Computed values

MnInCd intermetallic in Pmmm, orthorhombic | PET-OMat-S (machine-learned potential) | Debye temperature from elastic constants: 294.9 K
cadmium scandium gold silicide (CdScAu2Si2) in P-6m2, hexagonal | OFR2 | density of states within about 0.2 eV of the Fermi energy: 0.314 states/eV per atom
AlSc4Zr intermetallic in P4/mmm, tetragonal | TPSS | density of states within about 0.2 eV of the Fermi energy: 1.196 states/eV per atom
Sn in Cmcm, orthorhombic | r2SCAN meta-GGA | atomic volume: 38.1 Å³/atom [lab value: Sn (I41/amd): volume = 27.05 Å³/atom (diffraction)]